## monoclinic Ni3In2Bi2 in C2/m, monoclinic
DFT-r2SCAN results
lattice constant a: 12.78 Å
lattice constant b: 4.133 Å
lattice constant c: 5.469 Å
density: 9.985 g/cm³
mean distance to the nearest neighbour: 2.619 Å
β of the conventional cell: 108.5 °

## orthorhombic ZrTaSi2 in Pmm2, orthorhombic, pressurized to 2.5 GPa
DFT-r2SCAN results
lattice constant a: 4.700 Å
lattice constant b: 7.563 Å
lattice constant c: 7.417 Å
density: 8.274 g/cm³
mean distance to the nearest neighbour: 2.614 Å
mean distance from the Zr site to its 12 nearest neighbours: 2.902 Å

## tetragonal Tl2Ba2CuO6
DFT-PBE results
lattice constant a: 3.905 Å
lattice constant c: 23.82 Å
density: 7.708 g/cm³
mean distance to the nearest neighbour: 2.140 Å
shortest distance from Cu to its first shell of neighbours: 1.953 Å
longest distance from Cu to its first shell of neighbours: 1.953 Å
experiment: a = 3.9 Å (pseudo-tetragonal cell), density 8.06 g/cm³

## GeSiC2 in P-4m2
DFT-PBEsol results
lattice constant a: 3.156 Å
lattice constant c: 4.454 Å
density: 4.668 g/cm³
mean distance to the nearest neighbour: 1.915 Å

## Fe2Co2BC in Pm, -1.5% uniaxial strain along [100]
DFT-PBEsol results
lattice constant a: 4.290 Å
lattice constant b: 2.854 Å
lattice constant c: 4.507 Å
density: 7.594 g/cm³
mean distance to the nearest neighbour: 1.887 Å
shortest distance from C to its first shell of neighbours: 1.864 Å

## MgSiO3 in Pbcn
DFT (LDA) results
lattice constant a: 9.209 Å
lattice constant b: 8.620 Å
lattice constant c: 5.281 Å
density: 3.181 g/cm³
mean distance to the nearest neighbour: 1.692 Å
shortest distance from Si to its first shell of neighbours: 1.593 Å
experiment: a = 9.25, b = 8.74, c = 5.32 Å (diffraction, on the paper's own axes), density 3.101 g/cm³ (protoenstatite, X-ray density)

## rhombohedral Mg2HfSiO6 in R3, rhombohedral, +1.2% [0001] uniaxial strain
DFT-PBE results
lattice constant a: 5.082 Å
lattice constant c: 13.84 Å
density: 5.652 g/cm³
mean distance to the nearest neighbour: 1.899 Å
shortest distance from O to its first shell of neighbours: 1.790 Å
longest distance from O to its first shell of neighbours: 2.184 Å

## orthorhombic FeCoPtNi in Pmmm, orthorhombic, +1.6% [001] uniaxial strain
DFT-PBEsol results
lattice constant a: 3.571 Å
lattice constant b: 3.584 Å
lattice constant c: 3.741 Å
density: 12.78 g/cm³
mean distance to the nearest neighbour: 2.530 Å
shortest distance from Co to its first shell of neighbours: 2.530 Å

## orthorhombic MoCo2B4 in Immm, orthorhombic
DFT-PBE results
lattice constant a: 3.024 Å
lattice constant b: 3.066 Å
lattice constant c: 12.44 Å
density: 7.402 g/cm³
mean distance to the nearest neighbour: 1.936 Å
experiment: a = 3.013, b = 3.072, c = 12.524 Å (single crystal, 293 K, single-crystal X-ray diffraction, on the paper's own axes)

## GdAgGe in P-62m, +0.8% biaxial strain in the (0001) plane
DFT-PBEsol results
lattice constant a: 7.140 Å
lattice constant c: 4.181 Å
density: 9.115 g/cm³
mean distance to the nearest neighbour: 2.811 Å
shortest distance from Ag to its first shell of neighbours: 2.728 Å
longest distance from Ag to its first shell of neighbours: 3.328 Å
experiment: unstrained GdAgGe (hexagonal ZrNiAl-type, P-62m): a = 7.17, c = 4.241 Å (single crystal, 300 K, powder XRD)

## monoclinic ordered Sn0.5Ge0.5Sb2Se4 in Cm, monoclinic, +1% [100] uniaxial strain
DFT-PBE results
lattice constant a: 13.14 Å
lattice constant b: 5.782 Å
lattice constant c: 11.81 Å
density: 5.296 g/cm³
mean distance to the nearest neighbour: 2.668 Å
shortest distance from Sb to its first shell of neighbours: 2.629 Å

## siderite (FeCO3) in R-3c, rhombohedral, +1.6% biaxial strain parallel to (0001)
DFT-PBEsol results
lattice constant a: 4.750 Å
lattice constant c: 14.60 Å
density: 4.046 g/cm³
mean distance to the nearest neighbour: 1.462 Å
shortest distance from Fe to its first shell of neighbours: 2.127 Å
longest distance from Fe to its first shell of neighbours: 2.127 Å
experiment: unstrained FeCO3 (siderite, R-3c): a = 4.69, c = 15.42 Å (powder, natural mineral in iron ore, XRD Rietveld refinement), density 3.89 g/cm³

## trigonal ordered Sn0.25Si1.25Ge0.5C in P3m1, trigonal, -2.4% [1-100] uniaxial strain
DFT-PBE results
lattice constant a: 3.352 Å
lattice constant c: 17.55 Å
density: 4.342 g/cm³
mean distance to the nearest neighbour: 1.987 Å
shortest distance from Sn to its first shell of neighbours: 2.120 Å
longest distance from Sn to its first shell of neighbours: 2.126 Å

## tetragonal Nb2O5 in I4/mmm, tetragonal, pressurized to 5 GPa
DFT-PBE results
lattice constant a: 5.238 Å
lattice constant c: 9.412 Å
density: 3.418 g/cm³
mean distance to the nearest neighbour: 1.895 Å
mean distance from the Nb site to its 5 nearest neighbours: 1.905 Å
experiment: Nb2O5 (phase not stated) at ambient pressure: density 4.6 g/cm³ (given as specific gravity)

## BiInSb2S6 in R3m, at 2 GPa
PBE+D3(BJ) results
lattice constant a: 3.872 Å
lattice constant c: 52.38 Å
density: 5.566 g/cm³
mean distance to the nearest neighbour: 2.670 Å
mean distance from the S site to its first shell of neighbours: 2.745 Å

## Y2Fe3GeSi in Pmma
DFT-PBE results
lattice constant a: 8.755 Å
lattice constant b: 3.939 Å
lattice constant c: 7.106 Å

## HfTi2SiO8 in Pmmm, at 2.5 GPa
DFT-r2SCAN results
lattice constant a: 2.953 Å
lattice constant b: 6.438 Å
lattice constant c: 6.484 Å
density: 5.796 g/cm³
mean distance to the nearest neighbour: 1.897 Å
shortest distance from Ti to its first shell of neighbours: 1.894 Å

## monoclinic Al3AgSn in Cm, monoclinic
DFT-PBEsol results
lattice constant a: 5.244 Å
lattice constant b: 3.046 Å
lattice constant c: 11.68 Å
density: 5.499 g/cm³
mean distance to the nearest neighbour: 2.807 Å
β of the conventional cell: 95.37 °

## Cs3MnCu2F9 in P4/mmm
PBE+U results
lattice constant a: 4.325 Å
lattice constant c: 12.79 Å

## orthorhombic TiWAl2Co2 in Imm2, orthorhombic
DFT-PBE results
lattice constant a: 4.875 Å
lattice constant b: 4.955 Å
lattice constant c: 6.629 Å
density: 8.368 g/cm³
mean distance to the nearest neighbour: 2.509 Å

## trigonal Ti5NbC3N3 in P3m1, trigonal, -1% [1-100] uniaxial strain
DFT-PBE results
lattice constant a: 3.028 Å
lattice constant c: 15.06 Å
density: 5.666 g/cm³
mean distance to the nearest neighbour: 2.138 Å
shortest distance from Ti to its first shell of neighbours: 2.120 Å
longest distance from Ti to its first shell of neighbours: 2.167 Å

## Na4TeO5 in P-1, -2.4% biaxial strain in the (100) plane
DFT-PBE results
lattice constant a: 5.804 Å
lattice constant b: 5.676 Å
lattice constant c: 8.425 Å
density: 4.029 g/cm³
mean distance to the nearest neighbour: 2.103 Å
shortest distance from Na to its first shell of neighbours: 2.285 Å
experiment: Na4TeO5 (P-1): a = 5.563, b = 5.714, c = 8.462 Å (on the paper's own axes)

## Ti in Fm-3m
DFT-PBEsol results
lattice constant a: 4.053 Å
density: 4.777 g/cm³
mean distance to the nearest neighbour: 2.866 Å
experiment: Ti (P63/mmc): density 4.5 g/cm³ (wire); Ti (fcc, Fm-3m): a = 4.116 Å (film, nanostructure, nanocrystalline, ECR plasma sputtered on NaCl, X-ray and electron diffraction)

## tetragonal ordered Ba0.5Sr0.5TiO3 in P4/mmm, tetragonal
DFT-PBE results
lattice constant a: 3.987 Å
lattice constant c: 7.970 Å
density: 5.462 g/cm³
mean distance to the nearest neighbour: 2.146 Å

## monoclinic ordered W0.5Mo0.5O3 in P21, monoclinic, +1% biaxial strain parallel to (001)
DFT-PBEsol results
lattice constant a: 3.940 Å
lattice constant b: 7.677 Å
lattice constant c: 7.409 Å
density: 5.569 g/cm³
mean distance to the nearest neighbour: 1.792 Å
shortest distance from O to its first shell of neighbours: 1.732 Å

## monoclinic CoPtPdNi in Pm, monoclinic, +1% biaxial strain parallel to (001)
DFT-PBEsol results
lattice constant a: 5.374 Å
lattice constant b: 2.686 Å
lattice constant c: 7.615 Å
density: 13.53 g/cm³
mean distance to the nearest neighbour: 2.588 Å
shortest distance from Ni to its first shell of neighbours: 2.580 Å

## orthorhombic Pb7SnS4Se4 in Cmmm, orthorhombic, -0.5% biaxial strain parallel to (100)
DFT-PBEsol results
lattice constant a: 8.487 Å
lattice constant b: 16.81 Å
lattice constant c: 5.980 Å
density: 7.838 g/cm³
mean distance to the nearest neighbour: 2.967 Å
shortest distance from Pb to its first shell of neighbours: 2.977 Å

## trigonal ScGe2SbS5 in P3m1, trigonal, -1% biaxial strain parallel to (0001)
rev-vdW-DF2 results
lattice constant a: 3.770 Å
lattice constant c: 15.41 Å
density: 4.133 g/cm³
mean distance to the nearest neighbour: 2.618 Å
shortest distance from S to its first shell of neighbours: 2.503 Å
longest distance from S to its first shell of neighbours: 2.926 Å

## AlBAs2 in P-3m1
PBE+D3(BJ) results
lattice constant a: 3.405 Å
lattice constant c: 13.85 Å
density: 4.480 g/cm³
mean distance to the nearest neighbour: 2.171 Å

## TiTaRu2 in P4/mmm, +1% uniaxial strain along [001]
DFT-PBEsol results
lattice constant a: 3.061 Å
lattice constant c: 6.317 Å
density: 12.09 g/cm³
mean distance to the nearest neighbour: 2.661 Å
shortest distance from Ti to its first shell of neighbours: 2.642 Å
longest distance from Ti to its first shell of neighbours: 2.642 Å

## trigonal SnSi5C6 in P3m1, trigonal, pressurized to 6 GPa
DFT-PBEsol results
lattice constant a: 3.128 Å
lattice constant c: 15.43 Å
density: 4.205 g/cm³
mean distance to the nearest neighbour: 1.880 Å
shortest distance from C to its first shell of neighbours: 1.825 Å
longest distance from C to its first shell of neighbours: 2.033 Å

## trigonal Ir3Co7 in P3m1, trigonal, pressurized to 10 GPa
DFT-r2SCAN results
lattice constant a: 2.594 Å
lattice constant c: 20.10 Å
density: 14.02 g/cm³
mean distance to the nearest neighbour: 2.461 Å
shortest distance from Co to its first shell of neighbours: 2.392 Å
longest distance from Co to its first shell of neighbours: 2.594 Å